1. SrBiFeTiO6 (R3): r²SCAN+U volume 12.4 Å³/atom
2. Ag2ZnSnTe4 (I-4): HSE06 with spin-orbit coupling where it matters, over all directions mean electron effective mass 0.10 m_e
3. Mg5Al2Te8 (I-4m2): r²SCAN reflectance at 58.4 nm by TDDFT 1.73 %, reflectance at 30.4 nm by TDDFT 0.01 %, depth of absorption at 58.4 nm by TDDFT 65.7 nm, depth of absorption at 30.4 nm by TDDFT 139.3 nm
4. Ti8Al (I4/mmm): r²SCAN (remark: the magnetic order is undecided) net magnetic moment 0.00 μB/atom
5. MgBeSe2 (Pna2_1), carriers: electrons: a thermal average over PBEsol's bands (fitted to HSE06's) electrons' conductivity mass on HSE06's bands 0.231 mₑ
6. Sb3Te (001) surface (Cmcm): r²SCAN+rVV10 work function 4.20 eV
7. chalcopyrite MgSiP2: r²SCANh theoretical least direct gap 2.08 eV, density 2.29 g/cm³, energy above competing phases -78 meV/atom; vs expt.: band gap = 2.34 eV (chalcopyrite, UV-vis-NIR transmittance), density = 2.296 g/cm³ (chalcopyrite, X-ray)
8. AgTa3O8 (P2_1/c): r²SCAN shear modulus 53 GPa, Young's modulus 142 GPa
9. zircon-type CaCrO4, temperature: 300: HSE lattice thermal conductivity in its best direction at 300 K by the Boltzmann equation in HSE06 6.03 W/(m K), mean lattice thermal conductivity with one isotope of each element at 300 K by the Boltzmann equation in HSE06 4.71 W/(m K), share of the heat-carrying phonons' scattering that is by four-phonon collisions at 300 K by the Boltzmann equation in HSE06 14.8 %, free path beyond which half of the heat is carried at 300 K by the Boltzmann equation in HSE06 15.2 nm, lattice thermal conductivity along a at 300 K by the Boltzmann equation in HSE06 4.01 W/(m K), lattice thermal conductivity along b at 300 K by the Boltzmann equation in HSE06 4.01 W/(m K)
10. Hf3PdC (Cmcm): r²SCAN formation energy -0.78 eV/atom
11. Na5CoO2Se (P4/mmm): HSE06 with independent particles electronic permittivity by independent particles on HSE06's bands 3.53, absorption coefficient at 193 nm on HSE06's bands 54.47 per μm
12. HoCrO4Br (P-1), temperature: 300: Boltzmann equation in r²SCAN+U mean lattice thermal conductivity in r2SCAN+U at 300 K 2.19 W/(m K), lattice thermal conductivity in its worst direction at 300 K by the Boltzmann equation in r2SCAN+U 1.86 W/(m K), ratio of the best direction's lattice thermal conductivity to the worst's at 300 K by the Boltzmann equation in r2SCAN+U 1.34, mean width of the phonons, as a share of their frequency, at 300 K by the Boltzmann equation in r2SCAN+U 3.09 %, share of the lattice thermal conductivity that is tunnelling between modes at 300 K by the Boltzmann equation in r2SCAN+U 11.38 %